DFT results

Compound; Space group; Case; Method; Remark; Calculated VBM–CBM gap [eV]; lab value
Cd4ZnO5; R3m; at 2 GPa; r2SCAN; doubtful: the gap is so narrow that the bands may be crossed or inverted; 0.10; Cd0.8Zn0.2O (alloy, Fm-3m): optical gap 2.52 eV (film, Optical gap)
YSc2InN; #123; (100) biaxial strain, ε = -1.5%; OFR2; -; 0.00; -